Within rev-vdW-DF2, lithium iron arsenide (space group P4/nmm) is found to have a mean density of states in a window of roughly ±0.2 eV centred on EF of 0.620 states/eV per atom, a spin polarization ratio near the Fermi energy of -36.15 % and a maximum spin magnetic moment on a single atom of 0.309 μ_B.

In experiments on SiO2 (C2221), the volume is 15.08 Å³/atom (diffraction). orthorhombic tridymite (silicon(IV) oxide) (space group C222_1) was studied in rigid-ion Morse (force field), where its volume per atom equals 15.2 A^3/atom.